{"formula": "Ru₂TiSi", "sg": "Fm-3m, cubic", "xc": "r²SCAN", "computed minimum vertical gap between the valence and conduction bands [eV]": 0.70}
{"formula": "K2PdBr4", "sg": "P4/mmm", "expt.": "optical gap = 1.82 eV (single crystal, 8 K, optical absorption)", "xc": "HSE06", "computed minimum vertical gap between the valence and conduction bands [eV]": 2.59}
{"formula": "BaPb₃S₄", "sg": "R-3m, rhombohedral", "xc": "HSE06", "computed minimum vertical gap between the valence and conduction bands [eV]": 1.53, "computed band gap with SOC [eV]": 1.06}
{"formula": "Li₂BaTiSe₄", "sg": "I-42m, tetragonal", "xc": "HSE06", "computed minimum vertical gap between the valence and conduction bands [eV]": 2.54}
{"formula": "CsTlBi₂S₄", "sg": "Pm, monoclinic", "xc": "HSE06", "computed minimum vertical gap between the valence and conduction bands [eV]": 1.71, "computed band gap with SOC [eV]": 1.11}
{"formula": "SrGeSeS", "sg": "P2₁, monoclinic", "xc": "HSE06", "computed minimum vertical gap between the valence and conduction bands [eV]": 2.31}
{"formula": "Ca₃UAs₄", "sg": "I4/mmm, tetragonal", "xc": "r2SCAN+rVV10", "computed minimum vertical gap between the valence and conduction bands [eV]": 0.65}
{"formula": "SrMgBiH", "sg": "P-3m1, trigonal", "xc": "HSE06", "computed minimum vertical gap between the valence and conduction bands [eV]": 1.68}
{"formula": "ZrIrBi", "sg": "F-43m, cubic", "xc": "HSE06", "computed minimum vertical gap between the valence and conduction bands [eV]": 1.00}
{"formula": "KZn(BH₄)₃", "sg": "R3, rhombohedral", "xc": "HSE06", "computed minimum vertical gap between the valence and conduction bands [eV]": 7.47}
{"formula": "Sr₃Ca₂SnS₆", "sg": "C2/m, monoclinic", "xc": "HSE06", "computed minimum vertical gap between the valence and conduction bands [eV]": 3.02}
{"formula": "ZnGeSbP", "sg": "Pna2₁, orthorhombic", "xc": "HSE06", "computed minimum vertical gap between the valence and conduction bands [eV]": 1.14, "computed band gap with SOC [eV]": 0.89}